crystal & symmetry & case & method & calculated bandgap energy [eV] & experiment \\
\hline
monoclinic RbKP$_2$F$_8$ & C2 & at the lattice parameters of RbKAs$_2$F$_8$ & DFT-HSE06 & 6.20 & - \\
ZnIn2Cl4 & C2/m & - & DFT (LDA) & 2.24 & - \\
HgS & Pmmn & on the lattice of HgSe & DFT-HSE06 & 0.77 & unstrained HgS (cinnabar (alpha), P3121): band gap 2.1 eV (direct) \\
rhombohedral Ba$_2$AuO$_2$Br & R$\bar{3}$m & - & r2SCANh & 3.32 & - \\
AlB2PAs2 & Imm2 & +3.6% uniaxial strain along [010] & DFT-HSE06 & 1.18 & - \\
tetragonal ordered AlAs$_{0.5}$Sb$_{0.5}$ & I$\bar{4}$2d & +2.4% equibiaxial strain in (001) & LDA (VWN) & 0.97 & - \\
Ca2ZrSnN4 & P2/m & at 4 GPa & HSE12s & 2.36 & - \\
rhombohedral BiP$_3$S$_2$Te$_4$ & R3m & - & HISS & 0.37 & - \\
hexagonal molybdenum dinitride (MoN$_2$) & P6$_3$/mmc & 10 GPa & DFT-HSE06 & 1.70 & - \\
zinc-blende aluminum arsenide & - & +0.75% equibiaxial strain in (001) & DFT-HSE06 & 2.04 & unstrained AlAs (F-43m): band gap 2.23 eV (4 K) \\
trigonal Al$_2$WO$_6$ & P$\bar{3}$1m & -3.6% equibiaxial strain in (0001) & DFT (LDA) & 2.47 & - \\
triclinic Mg$_5$HgS$_2$Se$_2$Te$_2$ & P1 & - & DFT-HSE06 & 2.23 & - \\